Compound & Symmetry & Method & Remark & Magnetic moment per atom [Bohr magnetons per atom] & observed \\
\hline
FeGe(OH)6 & P1 & r2SCAN+U & - & 0.00 & - \\
ε-FeSi & P213 & optB86b-vdW & - & 0.00 & FeSi (phase not stated): saturation moment per atom = 0.1 μB (5 K, disordered alloy, per Fe atom, magnetisation measurements) \\
orthorhombic MnTbO3 & Pnma & rev-vdW-DF2 & in its own antiferromagnetic order; 4f moments left out & 0.00 & - \\
Cs2CuCl4 & Pnma & MS2 & in its own antiferromagnetic order & 0.00 & Cs2CuCl4 (I4/mmm): saturation moment per atom = 0.1457 μB (along c, 2 K, magnetometry) \\
NaOsO3 & Pnma & r2SCAN+D4 & in its own antiferromagnetic order & 0.00 & - \\
UO2 & Fm-3m & optB86b-vdW & - & 0.67 & - \\
cubic Mo & Im-3m & B3LYP & - & 0.00 & - \\
tetragonal CsO2 & - & PBE0 & in its own antiferromagnetic order & 0.00 & - \\